First-principles data

Measurements on CrF2 (P21/c) find an ordered moment of 4 μB (distorted rutile, for Cr). We ran PBEsol on CrF2 (space group P21/c) and found that its spin magnetic moment of Cr is 2.95 μ_B.
As measured, PdCrO2 (R-3m) has an ordered moment of 2.2 μB (delafossite, single crystal, for Cr, 2 K, single-crystal neutron diffraction). We ran optB88-vdW on PdCrO2 delafossite and found that its spin magnetic moment of Cr is 2.21 μ_B.
In the lab, CdCr2S4 (Fd-3m) shows an ordered moment of 3 μB (normal cubic spinel, single crystal, for Cr, 2 K, SQUID magnetometry). We ran revPBE on CdCr2S4 thiospinel and found that its spin magnetic moment of Cr is 2.77 μ_B.
In the lab, Cr2O3 (R-3c) shows an ordered moment of 2.76 μB (for Cr, extrapolated to 0 K). When chromium oxide (Cr2O3) (space group R-3c) is calculated with LDA, the spin magnetic moment of Cr is 1.88 μ_B.
In experiments on CrB2 (P6/mmm), the ordered moment is 0.5 μB (hexagonal C32 (AlB2-type), single crystal, for Cr, neutron scattering). When AlB2-type CrB2 is calculated with PBE+D3, the spin magnetic moment of Cr is 1.09 μ_B.
As measured, CrBr3 (R-3) has an ordered moment of 2.83 μB (rhombohedral BiI3 type, for Cr, polarized neutron diffraction). We ran SCAN on chromium bromide (CrBr3) (space group R-3) and found that its spin magnetic moment of Cr is 2.79 μ_B.
When perovskite SmCrO3 is calculated with PBE+U (remark: 4f moments left out), the spin magnetic moment of Cr is 2.41 μ_B.
We ran r2SCAN-L on kalininite (ZnCr2S4) and found that its spin magnetic moment of Cr is 2.64 μ_B.
When pseudo-hollandite TlCr5Se8 is calculated with BEEF-vdW, the spin magnetic moment of Cr is 2.95 μ_B.
When chromium boride (Cr3B4) (space group Immm) is calculated with HSE06+D3, the spin magnetic moment of Cr is 2.22 μ_B.
Experimentally, CrCl3 (hexagonal) has an ordered moment of 2.7 μB (for Cr, neutron diffraction). When chromium chloride (CrCl3) (space group C2/m) is calculated with rev-vdW-DF2, the spin magnetic moment of Cr is 2.66 μ_B.
When 211 MAX phase Cr2AlC is calculated with r2SCAN+rVV10, the spin magnetic moment of Cr is 1.29 μ_B and the spin magnetic moment of C is 0.09 μ_B.
Measurements on MgCr2O4 (I41/amd) find an ordered moment of 2.08 μB (for Cr, neutron diffraction). We ran optB88-vdW on CaTi2O4-type MgCr2O4 and found that its spin magnetic moment of Cr is 2.26 μ_B.
When CrB (space group Cmcm) is calculated with MS2, the spin magnetic moment of Cr is 0.43 μ_B.
We ran rVV10 on Cr23C6 (space group Fm-3m) and found that its spin magnetic moment of Cr is 0.00 μ_B.
When chromium germanide (Cr5Ge3) (space group I4/mcm) is calculated with LDA, the spin magnetic moment of Cr is 0.00 μ_B.
When chromium nitride (Cr2N) (space group P-31m) is calculated with r2SCAN+D4, the spin magnetic moment of Cr is 1.95 μ_B.
When B20 CrSi is calculated with PBEsol, the spin magnetic moment of Cr is 0.00 μ_B.
When C15 ZrCr2 is calculated with SCAN, the spin magnetic moment of Cr is 2.57 μ_B.
We ran r2SCAN+D3 on Cr2GeC MAX phase and found that its spin magnetic moment of Cr is 1.79 μ_B.
We ran rev-vdW-DF2 on chromium boride (Cr5B3) (space group I4/mcm) and found that its spin magnetic moment of Cr is 0.00 μ_B.
As measured, CrAs (Pnma) has an ordered moment of 1.7 μB (orthorhombic MnP-type, powder, for Cr, neutron diffraction). We ran PBE+D3 on MnP-type CrAs and found that its spin magnetic moment of Cr is 1.90 μ_B and its spin magnetic moment of As is 0.01 μ_B.
We ran HSEsol on cubic spinel CdCr2O4 and found that its spin magnetic moment of Cr is 2.46 μ_B.
We ran HSE06+D3 on chromium phosphide (CrP4) (space group C2/c) and found that its spin magnetic moment of Cr is 1.63 μ_B.